Formula & Space group & System & Functional & Remark & Result & measured \\
\hline
RuO2 & P42/mnm & +1% uniaxial strain along [001], other dimensions held & DFT (PBEsol) & - & mean distance to the closest neighbouring atom 1.938 Å; shortest O–X distance (X in the first shell) 1.938 Å; maximum first-shell bond length around oxygen 1.982 Å & - \\
rock-salt scandium mononitride & - & ε_[110] = +2.4%, uniaxial & PET-MAD-S 1.6 (machine-learned potential) & - & strain energy per atom 7.466 meV/atom; σ_uniaxial (tensile > 0) 8.815 GPa & - \\
NbRuRhAl & P4mm, #99 & - & DFT (PBEsol) & - & density of electronic states g(E) within roughly 0.2 eV on either side of the Fermi level 0.638 states/eV per atom; Fermi-surface average of vF 4.158 10⁵ m/s; G_Hill 92.95 GPa; Hill Young's modulus EH 245.5 GPa; C11 337.8 GPa; C12 151.6 GPa & - \\
magnesite (magnesium carbonate) & R-3c, #167 & -0.8% biaxial strain parallel to (10-10) & DFT (PBEsol) & - & softest optical mode frequency at q = 0 (negative if unstable) 217.7 cm^-1; mean phonon thermal conductivity κph at a temperature of 300 K 16.83 W/(m·K); lattice thermal conductivity perpendicular to the c axis at 300 K 16.79 W/(m·K); lattice thermal conductivity parallel to c (300 K) 16.91 W/(m·K); average lattice thermal conductivity of the isotopically pure crystal at 300 K 17.18 W/(m·K) & unstrained MgCO3 (magnesite, R-3c): thermal conductivity 5.84 W/(m K) (293 K), thermal conductivity 5.83 W/(m K) (polycrystal, 298 K, average over crystal orientations) \\
M'-type yttrium tantalate & - & - & DFT-LDA & - & calculated E_gap 4.01 eV & optical gap 5.1 eV (at an unstated temperature, from absorption and luminescence, on a powder) \\
SrZn5 & P6/mmm, #191 & - & PET-OMAD-S (machine-learned potential) & without LO-TO splitting & highest Γ-point phonon frequency 213 cm^-1 & - \\
InAlO3 & R3m, #160 & -1.5% (0001) biaxial strain, out-of-plane dimension fixed & DFT (PBEsol) & - & mean distance to the closest neighbouring atom 1.920 Å; shortest O–X distance (X in the first shell) 1.844 Å; maximum first-shell bond length around oxygen 1.888 Å & - \\
FeB-type titanium monosilicide & Pnma, #62 & - & DFT-LDA & - & volume 14.2 A^3/atom & - \\